Simulation summary

Crystal & Space group & Theory & Result & observed \\
\hline
trigonal BF$_{10}$Ge$_6$LiN$_6$ & P-3 & vdW-DF-cx & calculated minimum vertical gap between the valence and conduction bands 0.55 eV & - \\
trigonal CTa$_2$Zn & P-3m1 & DFT-PBEsol & calculated bandgap 0.00 eV & - \\
tetragonal Bi$_6$O$_8$Se & P4/mmm & r2SCAN+rVV10 & calculated bandgap 0.20 eV & - \\
tetragonal Ni$_{15}$SiTi$_4$ & P4/m & DFT-r2SCAN & V/N 11.2 Å^3/atom & - \\
rhombohedral magnesia & R-3m & DFT-r2SCAN & V/N 9.3 Å^3/atom & MgO (Fm-3m): volume = 9.34 Å³/atom (diffraction) \\
trigonal LiN$_3$Ta$_2$ & P3$_1$12 & DFT-PBEsol & enthalpy of formation -1.28 eV/atom & - \\
monoclinic CuS$_2$Y & C2/m & r2SCAN+rVV10 & density 4.49 g cm⁻³; energy relative to the most stable decomposition products 57 meV atom⁻¹; cohesion energy 5.22 eV/atom & - \\
tetragonal Al$_2$S$_4$Sn & I4 & r2SCAN+rVV10 & B$_0$ 32 GPa & - \\